First-principles data

NiRb$_2$Te$_2$ in Immm, No. 71 | PET-MAD-S 1.6 (machine-learned potential) (remark: without LO-TO splitting) | maximum zone-center phonon frequency (no LO-TO splitting): 241 1/cm
HP3-silicon disulfide | DFT (PBEsol) | harmonic average of the effective mass of holes over crystal directions: 1.026 mₑ
Sr2TiFeO6 in P4/mmm | PET-OMat-S (machine-learned potential) | V/N: 12.1 Å³/atom
GaO$_3$Sc in R3c, No. 161, lattice parameters set to ScAlO$_3$ values | vdW-DF-C09 | conduction-band effective mass: 0.58 mₑ
NbS$_4$Ti in Pmn2$_1$, No. 31 | LAK | density of electronic states g(E) within roughly 0.4 eV on either side of the Fermi level: 0.428 states/eV per atom
ordered HgS$_{0.8}$Se$_{0.2}$ in I$\bar{4}$m2, No. 119 | PBEsol+D3(BJ) | V/N: 25.5 Å³/atom
Cd3ZnTe2Se2 in Cmm2 | revPBE+D3 | harmonic average of the effective mass of holes over crystal directions: 0.194 mₑ
Co$_3$Ge$_2$SiTi$_3$ in P$\bar{6}$, No. 174 | MACE-MPA-0 (machine-learned potential) | lowest optical phonon frequency at Γ (imaginary shown as negative): 83.85 1/cm
AlAu$_2$Sn in P$\bar{6}$m2, No. 187, -1.5% strain applied along the [0001] axis | PET-OMat-S (machine-learned potential) | lowest optical phonon frequency at Γ (imaginary shown as negative): 37.33 1/cm
β-Si3N4 in P63/m, +0.75% biaxial strain in the (0001) plane | mBJ | calculated smallest direct gap: 5.932 eV; vs observed: unstrained Si3N4 (c (cubic), Fd-3m): band gap = 4.8 eV
TiCo2Al in P4/mmm, -4.5% uniaxial strain along [001], other dimensions held | DFT (PBEsol) | total magnetic moment per atom: 0.13 μB per atom; vs observed: unstrained TiCo2Al (Fm-3m): net moment = 0.185 μB/atom
AlCuTi in P3m1, No. 156 | DFT (PBE) | V/N: 15.0 Å³/atom
Mg$_2$O$_6$TiZr in R3, No. 146 | DFT (PBEsol) | V/N: 10.8 Å³/atom
Ge$_3$HfSi$_2$ in P3m1, No. 156 | PET-OMat-S (machine-learned potential) | V/N: 24.1 Å³/atom
CrCs$_2$CuF$_6$ in I4/mmm, No. 139 | DFT (r2SCAN) | total magnetic moment per atom: 0.00 μB per atom
ordered Zn$_{0.75}$Hg$_{0.25}$Se in Pm, No. 6 | Stillinger-Weber (force field) | compression modulus: 64 GPa
Au$_2$NiO$_4$ in I4$_1$/a, No. 88, (001)-plane biaxial strain: -1% | MACE-MPA-0 (machine-learned potential) (remark: doubtful: it relaxed to a cell whose proportions differ from the given one's by over 8%) | V/N: 12.1 Å³/atom
NiPd in P$\bar{6}$m2, No. 187, moments aligned ferromagnetically | DFT (PBE) | V/N: 13.4 Å³/atom
HgMnTe2 in P-3m1 | DFT (PBEsol) | V/N: 25.7 Å³/atom
ordered In$_{0.4}$Al$_{0.6}$As in C2, No. 5, (001) in-plane biaxial strain of +2%, no out-of-plane cell relaxation | PBE+D3(BJ) | calculated bandgap energy: 0.51 eV
ordered GeS$_{1.5}$Se$_{0.5}$, atomically thin sheet, lattice parameters set to Sn$_2$S$_3$Se values | DFT (PBEsol) (remark: doubtful) | electron affinity (EA): 5.96 eV
LaNi$_2$P$_2$ in I4/mmm, No. 139 | DFT (PBE) | density of electronic states g(E) within roughly 0.2 eV on either side of the Fermi level: 0.388 states/eV per atom | direction-averaged ω$_p$: 3.928 eV | in-plane Drude plasma frequency: 3.731 eV | c-axis Drude plasma frequency: 4.296 eV | ⟨ρλ⟩ (orientational average): 15.55 10⁻¹⁶ Ω m² | product of resistivity and electron mean free path in the ab plane: 17.39 10⁻¹⁶ Ω m²
NiO$_6$RuSr$_3$ in R$\bar{3}$c, No. 167 | PBE+U | formation enthalpy: -2.36 eV/atom
GeHfO$_8$TiZr in I$\bar{4}$, No. 82, (001)-plane biaxial strain: +1% | DFT (PBE) | out-of-plane strain normal to (001): -0.790 %
GaN$_2$Y in P3m1, No. 156 | PBE+D2 (remark: doubtful: it includes the strain energy of another functional's geometry) | formation enthalpy: -0.92 eV/atom
Al$_2$InN$_4$Sc in P3m1, No. 156 | WC | calculated bandgap energy: 1.56 eV
HfO$_8$SiZr$_2$ in Pm, No. 6 | hybrid DFT (HSE06) | calculated bandgap energy: 4.47 eV
ordered InP$_{0.5}$As$_{0.5}$ in P$\bar{4}$m2, No. 115, (001)-plane biaxial strain: +3% | DFT (PBE) | lowest optical phonon frequency at Γ (imaginary shown as negative): 60.05 1/cm
ordered In$_{0.5}$Ga$_{0.5}$N in P3m1, No. 156, -1% strain applied along the [0001] axis | DFT (PBE) | ΔE vs. the undeformed cell: 1.106 meV per atom | uniaxial stress (+ tensile, − compressive): -2.417 GPa
Cu2AuIn2 in P3m1 | rev-vdW-DF2 (remark: doubtful: it includes the strain energy of another functional's geometry) | formation enthalpy: -0.05 eV/atom
GeBiSbS4, sheet | vdW-DF (remark: doubtful) | work function Φ: 6.32 eV
beta-germanium nitride in P6$_3$/m, No. 176 | DFT (PBE) (remark: doubtful) | harmonic average of the effective mass of holes over crystal directions: 6.974 mₑ